DFT results

With GGA-PBEsol, we obtain for PdZrSc₂ (P4/mmm, No. 123) a ΘD (elastic) of 328.4 K. With GGA-PBEsol, we obtain for tetragonal calcium tungstate (+3% uniaxial strain along [001]) a cell volume per atom of 13 Å3/atom. When unstrained CaWO4 (I41/a) is measured, the volume is 13.04 Å³/atom (298 K, diffraction). With rSCAN, we obtain for SnLi₂MgS₄ (P4̄2m, No. 111) a harmonic average of the effective mass of holes over crystal directions of 0.792 m_0. Calculations on CuPd₄CoW₂ (P4/mmm, No. 123) with SevenNet-0 (machine-learned potential) yield a lowest ω_opt(Γ) (< 0 if imaginary) of 37.60 cm^-1. With r²SCAN, we obtain for Al₂CuIr (Cmme, No. 67) a mean density of states in a window of roughly ±0.2 eV centred on EF of 0.072 states/eV per atom. Calculations on Sn4Ge3Si3 (Imm2) (-4.5% biaxial strain in the (001) plane, other dimensions held) with DFT-LDA yield a mean density of states in a window of roughly ±0.2 eV centred on EF of 0.070 states/eV per atom, a strain energy of 53.73 meV per atom and a mean in-plane stress σ∥ (positive = tensile) of -8.327 GPa. Calculations on Sn₂BiScBa₂O₉ (Cmmm, No. 65) with MACE-MPA-0 (machine-learned potential) yield a cell volume per atom of 14 Å3/atom. With r²SCAN, we obtain for Au2Pb (Fd-3m) (-0.5% biaxial strain in the (001) plane) a mass per unit volume of 15.40 g/cm3, a mean NN distance of 2.994 Å, a minimum distance from Pb to its nearest neighbors of 3.322 Å, a maximum distance from Pb to its first-shell neighbors of 3.479 Å and an εzz (z normal to the (001) plane) of 0.613 %. With GGA-PBEsol, we obtain for CuGeF₄ (C2/c, No. 15) (at 3 GPa) a maximum local spin moment of 0.641 μ_B. Calculations on TaNb6WC4 (P3m1) with PET-OMAD-S (machine-learned potential) yield a C44 of 44.87 GPa, a VRH Poisson's ratio of 0.343, an aggregate compressional wave velocity VP of 5.520 km s⁻¹, a transverse sound velocity vt of the polycrystalline aggregate of 2.697 km s⁻¹ and a ΘD (elastic) of 378.0 K. Calculations on hafnium nitride (P6₃/mmc, No. 194) (started as P63/mmc) with SOGGA11 yield a ΔHf of -1.8 eV/atom. As measured, HfN (B1, Fm-3m) has a formation enthalpy of -88.2 kcal/mol (298 K). With PBEsol+DMFT, we obtain for Al₂Mn₃PdZr₂ (P3m1, No. 156) (+0.8% biaxial strain in the (10-10) plane) a calculated band-gap energy of 0.0 eV. With r²SCAN, we obtain for AlW₄Ti₅ (P4/mmm, No. 123) a bulk modulus B of 174 GPa. Calculations on Zn₃Au₄Ti (P4/mmm, No. 123) with GGA-PBEsol yield a mean density of states in a window of roughly ±0.4 eV centred on EF of 0.483 states/eV per atom. With PBEsol+SOC, we obtain for VMoW₂Te₈ (P3m1, No. 156) a net spin moment of 0.1 μB/atom. Calculations on Zn₃Hg₃SSe₅ (P3m1, No. 156) (on the lattice of Hg3Cd3SSe5) with GGA-PBEsol yield a bulk modulus B of 33 GPa. With GGA-PBEsol, we obtain for Ba₃GeAlSn₂ (Imm2, No. 44) (-3% uniaxial strain along [100]) a cell volume per atom of 33 Å3/atom. With vdW-DF-cx, we obtain for Al₂Rh₃Ni₂Nb (P3m1, No. 156) (on the lattice of NbNi2Cu3Al2) a mean density of states in a window of roughly ±0.2 eV centred on EF of 0.689 states/eV per atom. With r²SCAN, we obtain for In₄AuPdLa₁₂ (P6̄2m, No. 189) a cell volume per atom of 32 Å3/atom. With HSE06+BSE, we obtain for LiAlO2 (P63/mmc) (at 4 GPa) a ground-state direct-exciton binding energy of 0.618 eV, a first bright exciton energy EX of 5.237 eV and an index of refraction at 589 nm (excitons included) of 1.775. Experimentally, LiAlO2 (phase not stated) at ambient pressure has a refractive index of 1.624 (at 589 nm, in the basal plane). With GFN1-xTB (tight binding), we obtain for Al₇P₄As₃ (R3m, No. 160) a bulk modulus B of 69 GPa. With r²SCAN, we obtain for CdCu₂SiTe₄ (Ama2, No. 40) a ΔHf of -0.2 eV/atom. With HSE, we obtain for Hg₃Ru₂Y (P6/mmm, No. 191) a net spin moment of 0.5 μB/atom. Calculations on Zn₃Au₅ (P4/mmm, No. 123) (at 20 GPa) with r²SCAN yield a mean density of states in a window of roughly ±0.2 eV centred on EF of 0.211 states/eV per atom.